First-principles data

rhombohedral scandium sesquiselenide (space group R3̄m, #166)
functional: PBE+D3(BJ)
elastic stiffness coefficient c13: 15.59 GPa
elastic stiffness coefficient c33: 54.35 GPa
elastic stiffness coefficient c44: 13.61 GPa
Voigt-Reuss-Hill Poisson ratio ν_VRH: 0.249

trigonal ZrSeTe (space group P3m1, #156)
functional: PBE+D3(BJ)
elastic stiffness coefficient c13: 12.68 GPa
elastic stiffness coefficient c33: 51.27 GPa
elastic stiffness coefficient c44: 17.98 GPa
Voigt-Reuss-Hill Poisson ratio ν_VRH: 0.205

NiRu2Zn (space group P4/mmm)
functional: PBEsol
elastic stiffness coefficient c13: 210.2 GPa
elastic stiffness coefficient c33: 275.1 GPa
elastic stiffness coefficient c44: 130.2 GPa
Voigt-Reuss-Hill Poisson ratio ν_VRH: 0.393
polycrystalline longitudinal elastic wave velocity vl: 5.442 km s⁻¹
aggregate shear-wave velocity VS: 2.284 km s⁻¹

rhombohedral Al₂TeSe (space group R3m, #160)
functional: PBE+D3(BJ)
elastic stiffness coefficient c13: 10.67 GPa
elastic stiffness coefficient c33: 33.33 GPa
elastic stiffness coefficient c44: 9.00 GPa
Voigt-Reuss-Hill Poisson ratio ν_VRH: 0.249

hexagonal indium(II) sulfide (space group P6₃/mmc, #194)
functional: PBE+D3(BJ)
elastic stiffness coefficient c13: 13.40 GPa
elastic stiffness coefficient c33: 37.73 GPa
elastic stiffness coefficient c44: 9.78 GPa

tetragonal niobium diarsenide (space group I4/mmm, #139)
functional: r2SCAN
elastic stiffness coefficient c13: 73.83 GPa
elastic stiffness coefficient c33: 282.2 GPa
elastic stiffness coefficient c44: 77.69 GPa
Voigt-Reuss-Hill Poisson ratio ν_VRH: 0.234
polycrystalline longitudinal elastic wave velocity vl: 5.795 km s⁻¹
aggregate shear-wave velocity VS: 3.416 km s⁻¹

WC (space group P63mc)
functional: PBE
elastic stiffness coefficient c13: 218.2 GPa
elastic stiffness coefficient c33: 566.9 GPa
elastic stiffness coefficient c44: 37.77 GPa

Ag5Cl4Br (space group I4/mmm)
functional: PBEsol
elastic stiffness coefficient c13: 44.86 GPa
elastic stiffness coefficient c33: 80.03 GPa
elastic stiffness coefficient c44: 5.07 GPa

Cd3Mg3S5Se (space group P3m1)
functional: PBEsol
elastic stiffness coefficient c13: 41.10 GPa
elastic stiffness coefficient c33: 89.80 GPa
elastic stiffness coefficient c44: 14.91 GPa
Voigt-Reuss-Hill Poisson ratio ν_VRH: 0.365
polycrystalline longitudinal elastic wave velocity vl: 4.665 km s⁻¹
aggregate shear-wave velocity VS: 2.152 km s⁻¹

InGaS2 (space group P-6m2)
functional: optB88-vdW
elastic stiffness coefficient c13: 11.00 GPa
elastic stiffness coefficient c33: 32.01 GPa
elastic stiffness coefficient c44: 10.25 GPa
Voigt-Reuss-Hill Poisson ratio ν_VRH: 0.244

trigonal ZnBeS₂ (space group P3m1, #156)
functional: PBE
elastic stiffness coefficient c13: 39.91 GPa
elastic stiffness coefficient c33: 179.4 GPa
elastic stiffness coefficient c44: 37.36 GPa

wurtzite ZnO (space group P63mc)
functional: PBE
elastic stiffness coefficient c13: 93.94 GPa
elastic stiffness coefficient c33: 200.9 GPa
elastic stiffness coefficient c44: 36.82 GPa
Voigt-Reuss-Hill Poisson ratio ν_VRH: 0.357
polycrystalline longitudinal elastic wave velocity vl: 5.814 km s⁻¹
aggregate shear-wave velocity VS: 2.744 km s⁻¹
experimental value: C13 105.1 GPa (zincite, single crystal, 298 K), C33 221 GPa (hexagonal, single crystal, 293 K, ultrasonic), C44 42.5 GPa (hexagonal, single crystal, 293 K), Poisson's ratio 0.358 (hexagonal, polycrystal, 293 K), longitudinal speed of sound 6.37 km/s (303 K), transverse speed of sound 2.84 km/s (Voigt-Reuss-Hill average of measured elastic constants)

trigonal Zn₂SeTe (space group P3m1, #156)
functional: PBE
elastic stiffness coefficient c13: 26.21 GPa
elastic stiffness coefficient c33: 95.83 GPa
elastic stiffness coefficient c44: 19.77 GPa
Voigt-Reuss-Hill Poisson ratio ν_VRH: 0.290
polycrystalline longitudinal elastic wave velocity vl: 3.878 km s⁻¹
aggregate shear-wave velocity VS: 2.109 km s⁻¹

hexagonal AlGaIn₂S₆ (space group P6̄m2, #187)
functional: r2SCAN
elastic stiffness coefficient c13: 49.37 GPa
elastic stiffness coefficient c33: 154.5 GPa
elastic stiffness coefficient c44: 44.47 GPa
Voigt-Reuss-Hill Poisson ratio ν_VRH: 0.324
polycrystalline longitudinal elastic wave velocity vl: 5.633 km s⁻¹
aggregate shear-wave velocity VS: 2.873 km s⁻¹

trigonal Zn₂PI (space group P3m1, #156)
functional: PBE+D3(BJ)
elastic stiffness coefficient c13: 7.93 GPa
elastic stiffness coefficient c33: 46.50 GPa
elastic stiffness coefficient c44: 3.93 GPa
Voigt-Reuss-Hill Poisson ratio ν_VRH: 0.326

Li4BaSe2I2 (space group P4/mmm)
functional: PBEsol
elastic stiffness coefficient c13: 13.18 GPa
elastic stiffness coefficient c33: 31.02 GPa
elastic stiffness coefficient c44: 4.81 GPa
Voigt-Reuss-Hill Poisson ratio ν_VRH: 0.320
polycrystalline longitudinal elastic wave velocity vl: 3.145 km s⁻¹
aggregate shear-wave velocity VS: 1.617 km s⁻¹

tetragonal WAs (space group I4₁md, #109)
functional: PBEsol
elastic stiffness coefficient c13: 171.3 GPa
elastic stiffness coefficient c33: 270.2 GPa
elastic stiffness coefficient c44: 80.47 GPa

bct elemental tin (space group I4/mmm, #139)
functional: PBE
elastic stiffness coefficient c13: 44.59 GPa
elastic stiffness coefficient c33: 46.00 GPa
elastic stiffness coefficient c44: 20.03 GPa
Voigt-Reuss-Hill Poisson ratio ν_VRH: 0.420
experimental value: Sn (tetragonal, I41/amd): Poisson's ratio 0.33 (298 K)

Ga2AlN3 (space group I-4m2)
functional: LDA
elastic stiffness coefficient c13: 155.8 GPa
elastic stiffness coefficient c33: 284.8 GPa
elastic stiffness coefficient c44: 164.7 GPa
Voigt-Reuss-Hill Poisson ratio ν_VRH: 0.259
Vickers hardness (empirical model): 17.38 GPa
polycrystalline longitudinal elastic wave velocity vl: 8.160 km s⁻¹

rhombohedral SnSi₄C₅ (space group R3m, #160)
functional: GFN1-xTB (tight binding)
elastic stiffness coefficient c13: 81.31 GPa
elastic stiffness coefficient c33: 421.2 GPa
elastic stiffness coefficient c44: 92.91 GPa
Voigt-Reuss-Hill Poisson ratio ν_VRH: 0.246
Vickers hardness (empirical model): 18.41 GPa
polycrystalline longitudinal elastic wave velocity vl: 9.345 km s⁻¹

TiSSe (space group P3m1)
functional: PBE+D3(BJ)
elastic stiffness coefficient c13: 14.93 GPa
elastic stiffness coefficient c33: 52.97 GPa
elastic stiffness coefficient c44: 20.23 GPa

Sr3CaPtO6 (space group R-3c)
functional: PBE
elastic stiffness coefficient c13: 60.33 GPa
elastic stiffness coefficient c33: 214.9 GPa
elastic stiffness coefficient c44: 58.24 GPa
Voigt-Reuss-Hill Poisson ratio ν_VRH: 0.270
polycrystalline longitudinal elastic wave velocity vl: 5.349 km s⁻¹
aggregate shear-wave velocity VS: 3.003 km s⁻¹

tetragonal VHfO₄ (space group I4₁md, #109)
functional: PBE
elastic stiffness coefficient c13: 136.0 GPa
elastic stiffness coefficient c33: 434.9 GPa
elastic stiffness coefficient c44: 103.8 GPa
Voigt-Reuss-Hill Poisson ratio ν_VRH: 0.293
polycrystalline longitudinal elastic wave velocity vl: 6.848 km s⁻¹
aggregate shear-wave velocity VS: 3.702 km s⁻¹

trigonal WHfB (space group P3m1, #156), in the HfWC lattice
functional: PBEsol
elastic stiffness coefficient c13: 155.7 GPa
elastic stiffness coefficient c33: 431.7 GPa
elastic stiffness coefficient c44: 38.81 GPa
Voigt-Reuss-Hill Poisson ratio ν_VRH: 0.381
polycrystalline longitudinal elastic wave velocity vl: 4.667 km s⁻¹
aggregate shear-wave velocity VS: 2.049 km s⁻¹

HgZnS2 (space group P3m1)
functional: PBEsol
elastic stiffness coefficient c13: 47.90 GPa
elastic stiffness coefficient c33: 127.9 GPa
elastic stiffness coefficient c44: 19.84 GPa

trigonal Al₆P₂NAs₃ (space group P31m, #157)
functional: PBE
elastic stiffness coefficient c13: 40.30 GPa
elastic stiffness coefficient c33: 175.5 GPa
elastic stiffness coefficient c44: 37.80 GPa
Voigt-Reuss-Hill Poisson ratio ν_VRH: 0.266
Vickers hardness (empirical model): 6.999 GPa
polycrystalline longitudinal elastic wave velocity vl: 6.713 km s⁻¹

rhombohedral B₆N₅P (space group R3, #146)
functional: GFN1-xTB (tight binding)
elastic stiffness coefficient c13: 82.23 GPa
elastic stiffness coefficient c33: 796.6 GPa
elastic stiffness coefficient c44: 230.8 GPa
Voigt-Reuss-Hill Poisson ratio ν_VRH: 0.166
Vickers hardness (empirical model): 41.27 GPa
polycrystalline longitudinal elastic wave velocity vl: 14.30 km s⁻¹

tetragonal Cu₂SrS₂ (space group I4/mmm, #139)
functional: AM05
elastic stiffness coefficient c13: 51.61 GPa
elastic stiffness coefficient c33: 139.8 GPa
elastic stiffness coefficient c44: 21.59 GPa
Voigt-Reuss-Hill Poisson ratio ν_VRH: 0.318
polycrystalline longitudinal elastic wave velocity vl: 4.782 km s⁻¹
aggregate shear-wave velocity VS: 2.471 km s⁻¹

trigonal Al₂S₂Se (space group P3̄m1, #164)
functional: PBE+D3(BJ)
elastic stiffness coefficient c13: 8.89 GPa
elastic stiffness coefficient c33: 43.60 GPa
elastic stiffness coefficient c44: 8.44 GPa
Voigt-Reuss-Hill Poisson ratio ν_VRH: 0.266

hexagonal Y₂MgTe₄ (space group P6̄m2, #187)
functional: PBE
elastic stiffness coefficient c13: 21.64 GPa
elastic stiffness coefficient c33: 72.04 GPa
elastic stiffness coefficient c44: 6.66 GPa
Voigt-Reuss-Hill Poisson ratio ν_VRH: 0.431

tetragonal Al₃As₂Sb (space group I4̄m2, #119)
functional: PBE+D4
elastic stiffness coefficient c13: 48.75 GPa
elastic stiffness coefficient c33: 96.85 GPa
elastic stiffness coefficient c44: 46.69 GPa
Voigt-Reuss-Hill Poisson ratio ν_VRH: 0.264
Vickers hardness (empirical model): 5.527 GPa
polycrystalline longitudinal elastic wave velocity vl: 5.389 km s⁻¹

GeSSe (space group P3m1)
functional: PBE+D3(BJ)
elastic stiffness coefficient c13: 16.66 GPa
elastic stiffness coefficient c33: 35.18 GPa
elastic stiffness coefficient c44: 10.81 GPa